DFT-HSE06 predicts that scheelite-type yttrium vanadate [I4_1/a] (+2% uniaxial strain along [001], other dimensions held) has a calculated VBM–CBM gap of 4.4 eV. Experiment gives unstrained YVO4 (I41/amd) a band gap of 3.8 eV.

PET-OMAD-S (machine-learned potential) predicts that Ta2Ge [I4/mcm] has an arithmetic mean of the Voigt and Reuss shear moduli of 91.80 GPa, a Hill Young's modulus E_H of 238.2 GPa, a C11 of 300.9 GPa, a C12 of 160.3 GPa, a C13 of 143.2 GPa and a C33 of 274.5 GPa.

DFT-PBEsol gives HgYOSe [C2] (remark: doubtful) a hole conductivity effective mass (directional harmonic mean) of 0.790 m₀.

vdW-DF-cx predicts that Rh2In3 [P-3m1] (at 16 GPa) has a DOS within ~0.2 eV of E_F of 0.578 states/eV per atom.

HSEsol predicts that HfAuCuZn [F-43m] has a lowest optical-branch frequency at the BZ center (negative for an imaginary mode) of 109.5 cm-1.

DFT-r2SCAN gives Co2MnNiB2 [Fmm2] an enthalpy of formation of -0.3 eV atom⁻¹.

DD-RSH-CAM predicts that Sc4Se5S [Pm] has a calculated E_g (direct) of 2.219 eV.

DFT-r2SCAN gives half-Heusler MgPdSb an electrical resistivity at 300 K of 10 uOhm cm.

DFT-PBEsol predicts that AuAsS [Pnma] has a V/N of 22 Å³/atom.

DFT-r2SCAN predicts that γ-titanium monoaluminide has an enthalpy of formation of -0.5 eV atom⁻¹. Experiment gives it a formation enthalpy of -72.7 kJ/mol, or -0.377 eV per atom.

HSE12 predicts that titanium disulphide (TiS2) [P6_3mc] (+1.6% biaxial strain in the (0001) plane) has a calculated VBM–CBM gap of 1.2 eV. Measurements on unstrained TiS2 (C6 (CdI2 type), P-3m1) find an optical gap of 0.7 eV (298 K, near-stoichiometric, slightly Ti-rich).

HISS gives ZrVW4 [F-43m] a calculated VBM–CBM gap of 0.0 eV.